Computed values

formula; space group; expt.; method; result
zircon-type yttrium arsenate; I41/amd; bulk modulus = 142 GPa (zircon, powder, 300 K, high-pressure XRD); DFT-r2SCAN; "linear pressure coefficient of E_g 40.9 meV/GPa; calculated dE_g/d ln V -5.59 eV; calculated V(∂E_g^dir/∂V) -5.59 eV; bulk modulus (K) 137 GPa"
Au5Sn7; C2/m; -; DFT-r2SCAN; volume 24.3 Å^3/atom
triclinic C8H10ClN3O; P-1; -; r²SCAN+rVV10; "per-atom electron population of the occupied N(2p) states 3.4; occupied N 2p band centre relative to the VBM -5.35 eV; per-atom electron population of the occupied Cl(3p) states 5.7; occupied Cl 3p band centre relative to the VBM -0.76 eV"
rhombohedral YCu3S3; R-3; -; GW (G0W0 from r²SCAN); "quasiparticle weight at the valence band maximum 0.73; spectral weight of the quasiparticle peak at the CBM 0.77"
cubic UNpNiOs; F-43m; -; DFT-r2SCAN; "per-atom electron population of the occupied Np(5f) states 4.2; centre of gravity of the occupied Np 5f states with respect to the Fermi energy -1.02 eV; per-atom electron population of the occupied Ni(3d) states 8.7; centre of gravity of the occupied Ni 3d states with respect to the Fermi energy -1.89 eV; per-atom electron population of the occupied Os(5d) states 6.7; centre of gravity of the occupied Os 5d states with respect to the Fermi energy -2.68 eV"
monoclinic AgCdAlTe3; Cm; -; r²SCAN+rVV10; "linear pressure coefficient of E_g 66.8 meV/GPa; calculated dE_g/d ln V -3.12 eV; calculated V(∂E_g^dir/∂V) -3.04 eV; bulk modulus (K) 46.7 GPa"
tetragonal Ba2Ir3PtSb4; P-4m2; -; DFT-r2SCAN; "optical absorption per unit volume of a small spherical particle in water between 400 and 700 nm 25 μm²/μm³; optical absorption per unit volume of a small spherical particle in water between 700 and 1350 nm 7.4 μm²/μm³"
tetragonal Rb4AgCu3F12; I4/mmm; -; r²SCAN+U; largest sphere-integrated spin magnetic moment 0.89 μ_B
RbAm(NH2)3; C2/c; -; DFT-r2SCAN; DOS at the Fermi level 0.090 per eV per atom
orthorhombic CaZnCo2F8; Cmmm; -; r²SCAN+U shifted to the HSE06 gap; "static refractive index n(0) 1.50; high-frequency dielectric constant ε_∞ 2.25; optical constant n at 589 nm 1.51; Δn(λ → ∞) 0.025; birefringence Δn at 589 nm 0.026; Abbe value 76"
triclinic LiV3O6(TeO3)2; P-1; -; DFT-r2SCAN; "EFG tensor eigenvalue V_zz for Li -0.149 ×10²¹ V/m²; asymmetry parameter η of the Li EFG tensor 0.86; magnitude of the Li quadrupole coupling constant 0.145 MHz; highest nuclear quadrupole resonance frequency of lithium 0.081 MHz"
orthorhombic TaNi2B2; Cmc21; -; DFT-r2SCAN; "ε_1 at 633 nm -1.1; imaginary relative permittivity (2nk) at 633 nm 22"